Calculated properties

Within r2SCAN meta-GGA, PdAgGa2 (space group #123) is found to have a formation energy of -0.22 eV/atom.
Within RPA@r²SCAN, CaPt3B (space group P4mm) is found to have a formation energy of -0.68 eV/atom.
Ni4In3Sn3 (space group P2/c) was studied in N12 (remark: doubtful: it includes the strain energy of another functional's geometry), where its formation energy equals -0.24 eV/atom.
Within r2SCAN meta-GGA, AuCuO (space group #63) is found to have a formation energy of -0.19 eV/atom.
Co2NiAg (space group P21/m) was studied in PET-OMat-S (machine-learned potential), where its formation energy equals 0.28 eV/atom.
Within r2SCAN meta-GGA, MgCdZn4S6 (space group #8) is found to have a formation energy of -1.06 eV/atom.
Zr3Ta3Si4 (space group #38) was studied in LAK (remark: doubtful: it includes the strain energy of another functional's geometry), where its formation energy equals -0.78 eV/atom.
Ni5ZnAl2 (space group Cmmm) was studied in r2SCAN meta-GGA, where its formation energy equals -0.47 eV/atom.
InTlF6 (space group #143) was studied in r2SCAN meta-GGA (remark: doubtful: it relaxed to a cell whose proportions differ from the given one's by over 8%), where its formation energy equals -2.39 eV/atom.
LaSiTe3 (space group #162) was studied in MACE-MPA-0+D3(BJ) (machine-learned potential), where its formation energy equals -0.75 eV/atom.
Pb2Zn2SSe3 (space group #8) was studied in DFT-LDA (remark: doubtful: it includes the strain energy of another functional's geometry), where its formation energy equals -0.50 eV/atom.
trirutile iron tellurate was studied in DFT (PBEsol) (remark: doubtful), where its formation energy equals -1.19 eV/atom.
Rb2RuI6 (space group #225) was studied in r2SCAN meta-GGA, where its formation energy equals -0.99 eV/atom.
LaNi2Sb2 (space group #139) was studied in r2SCAN meta-GGA, where its formation energy equals -0.71 eV/atom.
Ca3In2As4 (space group #12) was studied in r²SCAN+SOC (remark: doubtful: it includes the strain energy of another functional's geometry), where its formation energy equals -0.93 eV/atom.
Hf4ZrSSe9 (space group P3m1) was studied in PET-OMat-S (machine-learned potential) (remark: doubtful: it includes the strain energy of another functional's geometry), where its formation energy equals -1.36 eV/atom.
germanium disulfide (space group #194) was studied in rev-vdW-DF2, where its formation energy equals -0.02 eV/atom. When GeS2 (P21/c) is measured, the formation enthalpy is -125 kJ/mol (at 298 K, by fluorine bomb calorimetry).
Within DFT (PBEsol), Rb2BaSiSe4 (space group I-42m) is found to have a formation energy of -1.11 eV/atom.
Within TPSS, Ni3AuIn2 (space group P6/mmm) is found to have a formation energy of 0.01 eV/atom.
Within DFT-LDA, Ir3PtNi2 (space group #156) is found to have a formation energy of 0.12 eV/atom.
Pb4CdS2Se3 (space group R-3m) was studied in HSE06 hybrid DFT, where its formation energy equals -0.59 eV/atom.
Nb2AlMo (space group #225) was studied in RPA@r²SCAN (remark: doubtful: it includes the strain energy of another functional's geometry), where its formation energy equals -0.10 eV/atom.
LiCaH3 (space group #221) was studied in PBEsol+D3(BJ), where its formation energy equals -0.63 eV/atom.
HfCoGa5 (space group #123) was studied in DFT (PBEsol), where its formation energy equals -0.41 eV/atom.